{"compound": "Na3AuO", "space_group": "Pm-3m", "method": "r2SCAN", "average volume per atom [A^3/atom]": 18.7}
{"compound": "Zr-Ti-Pt compound Zr2TiPt9", "space_group": "#123", "method": "r2SCAN", "average volume per atom [A^3/atom]": 15.9}
{"compound": "MnRh7", "space_group": "Fm-3m", "method": "r2SCAN", "average volume per atom [A^3/atom]": 13.7}
{"compound": "lithium manganese bromide (Li2MnBr6)", "space_group": "#148", "method": "r²SCAN+U+rVV10", "average volume per atom [A^3/atom]": 24.5}
{"compound": "Ca3GaAl3", "space_group": "C2/m", "method": "r2SCAN", "average volume per atom [A^3/atom]": 25.4}
{"compound": "Ti2S3", "space_group": "P21/m", "method": "r2SCAN", "average volume per atom [A^3/atom]": 17.9}
{"compound": "HfTa2Se4S2", "space_group": "#6", "method": "r²SCAN+rVV10", "average volume per atom [A^3/atom]": 22.4}
{"compound": "C9H5BrO2", "space_group": "#4", "experimental value": "volume = 11.31 Å³/atom (193 K, diffraction)", "method": "r²SCAN+rVV10", "average volume per atom [A^3/atom]": 10.7}
{"compound": "Sc5Sb4Te", "space_group": "#87", "method": "r²SCAN+rVV10", "average volume per atom [A^3/atom]": 25.1}
{"compound": "sodium lanthanum selenide (NaLa4Se5)", "space_group": "#87", "method": "r²SCAN+rVV10", "average volume per atom [A^3/atom]": 27.8}
{"compound": "PtHBr", "space_group": "#40", "method": "r²SCAN+rVV10", "average volume per atom [A^3/atom]": 17.8}
{"compound": "C11H17NO5", "space_group": "P21", "method": "r²SCAN+rVV10", "average volume per atom [A^3/atom]": 8.7}
{"compound": "Ba2Ag2CoO2Se2", "space_group": "#139", "experimental value": "volume = 19.85 Å³/atom (298 K, diffraction)", "method": "r2SCAN", "average volume per atom [A^3/atom]": 20.1}
{"compound": "Ta-W-Fe compound Ta6WFe5", "space_group": "#65", "method": "r2SCAN", "average volume per atom [A^3/atom]": 14.8}
{"compound": "Lu-Fe-Sn compound LuFe6Sn6", "space_group": "#191", "method": "r2SCAN", "average volume per atom [A^3/atom]": 17.3}
{"compound": "MgPdPtCu", "space_group": "Pmmm", "method": "r2SCAN", "average volume per atom [A^3/atom]": 14.3}
{"compound": "sodium thallium silver chloride (NaTlAg2Cl6)", "space_group": "#146", "method": "r²SCAN+rVV10", "average volume per atom [A^3/atom]": 24.3}
{"compound": "barium titanium oxide (Ba3Ti3O8)", "space_group": "#2", "method": "r²SCAN+U", "average volume per atom [A^3/atom]": 14.2}
{"compound": "nickel aluminum silicide (Ni4AlSi)", "space_group": "#12", "method": "r2SCAN", "average volume per atom [A^3/atom]": 10.9}
{"compound": "Co-Pt compound Co3Pt5", "space_group": "#123", "method": "r2SCAN", "average volume per atom [A^3/atom]": 13.8}
{"compound": "scandium hafnium tantalum carbide (ScHf2TaC4)", "space_group": "#10", "method": "r2SCAN", "average volume per atom [A^3/atom]": 12.1}
{"compound": "cadmium zinc oxide (CdZnO2)", "space_group": "#33", "method": "r2SCAN", "average volume per atom [A^3/atom]": 13.8}
{"compound": "Mg-Pd-Zn compound Mg5PdZn4", "space_group": "#123", "method": "r2SCAN", "average volume per atom [A^3/atom]": 17.0}
{"compound": "RaAl2As2O7", "space_group": "#155", "method": "r2SCAN", "average volume per atom [A^3/atom]": 16.9}